Simulation summary

At the LDA level, B4Si (R-3m) shows a V/N of 8.9 A^3/atom. At the PBEsol level, tetragonal MnFeCo3Ni3 (P-4m2, no. 115) (+3.6% biaxial strain parallel to (001), zero out-of-plane strain) shows a magnetization M of 1.52 μB per atom. According to PET-MAD-S 1.6 (machine-learned potential), monoclinic CsH2PO4 (P2_1/m, no. 11) has a V/N of 14.5 A^3/atom. In the lab, it shows a volume of 14.67 Å³/atom (diffraction). According to PBE+U, orthorhombic EuGaBi4 (Pnma, no. 62) has an E_form of -0.25 eV atom⁻¹. At the CHGNet 0.3.0 (machine-learned potential) level, monoclinic Li2HfWO6 (C2, no. 5) (uniaxial [001] strain of +0.8%) shows an E_strain of 0.191 meV per atom and a uniaxial stress (tension positive) of 0.610 GPa. According to SCAN, orthorhombic TaTiW2 (Pmmm, no. 47) has a D(E) averaged from about 0.2 eV below to about 0.2 eV above EF of 1.118 states/eV per atom and a mean Fermi velocity ⟨vF⟩ of 4.824 10⁵ m/s. At the PBEsol level, hexagonal Ni6BSi2 (P-62m, no. 189) (uniaxial [0001] strain of +0.8%) shows a D(E) averaged from about 0.2 eV below to about 0.2 eV above EF of 0.433 states/eV per atom, an E_strain of 0.142 meV per atom and a uniaxial stress (tension positive) of 0.665 GPa. According to PET-OMat-S (machine-learned potential), orthorhombic PtPdSi2 (Pmn2_1, no. 31) has an E_form of -0.61 eV atom⁻¹. At the r2SCAN level, monoclinic ordered Al0.25In0.75N (Cm, no. 8) (ε_biax = -0.75% in the (010) plane) shows a calculated Eg of 0.83 eV. At the PET-OMAD-S (machine-learned potential) level, monoclinic ordered TiGe0.5Si1.5 (P2/c, no. 13) (ε_biax = +2% in the (001) plane) shows an E_strain of 9.274 meV per atom and an average in-plane stress (tensile positive) of 5.020 GPa. At the PET-MAD-S 1.6 (machine-learned potential) level, hexagonal HfCd2 (P6_3/mmc, no. 194) (ε_biax = -2% in the (0001) plane) shows a V/N of 20.1 A^3/atom. At the PBEsol level, MgB2ZrO6 (R-3) (-2.25% biaxial strain in the (0001) plane, other dimensions held) (remark: doubtful) shows a conduction-band effective mass of 2.32 m0.